Calculated properties

## LaPbAlSnO6 (space group F-43m)
MACE-MPA-0 (machine-learned potential) results
lowest optical phonon frequency at Γ (imaginary shown as negative): -182.4 cm^-1

## Ni9Fe2Mn (space group P4/mmm, No. 123), (001) in-plane biaxial strain of +1.6%, no out-of-plane cell relaxation
DFT-PBEsol results
magnetic moment: 1.2 μB per atom

## MoCrTiN3 (space group P3m1, No. 156), 6 GPa
DFT-PBEsol results
volume: 9 Å³/atom

## PtHfS4 (space group P2/m, No. 10), biaxial ε∥ = -2.4%, (100) plane
rev-vdW-DF2 results
longest Pt bond length in the first coordination shell: 2.446 Å
perpendicular strain ε⊥ along the (100) normal: 2.115 %

## MnRb2Se2 (space group Ibam, No. 72), biaxial ε∥ = -1.2%, (100) plane
PET-OMat-S (machine-learned potential) results
volume: 34 Å³/atom
measured: unstrained MnRb2Se2 (Ibam): volume 33.13 Å³/atom (diffraction)

## face-centered cubic copper
PET-MAD-S 1.6 (machine-learned potential) results
Voigt–Reuss–Hill shear modulus: 44.25 GPa
E_Hill: 119.4 GPa
elastic modulus C11: 164.2 GPa
elastic modulus C12: 115.8 GPa
elastic modulus C44: 66.26 GPa
measured: shear modulus 46 GPa (99.90% pure), Young's modulus 117 GPa (hard temper), C11 169 GPa (cubic, 298 K), C12 119.9 GPa (fcc, single crystal, 298 K, adiabatic), C44 75.7 GPa (single crystal, 298 K)

## Ga3P2As (space group P3m1, No. 156)
DFT-PBEsol results
bulk modulus B0: 80 GPa

## Cu3Ru (space group P4/mmm, No. 123)
PET-OMat-S (machine-learned potential) results
elastic modulus C44: 90.01 GPa
Poisson's ratio (Hill): 0.360
vL (polycrystal): 4.999 km/s
S-wave velocity of the polycrystalline material: 2.337 km/s
Debye temperature (elastic): 338.2 K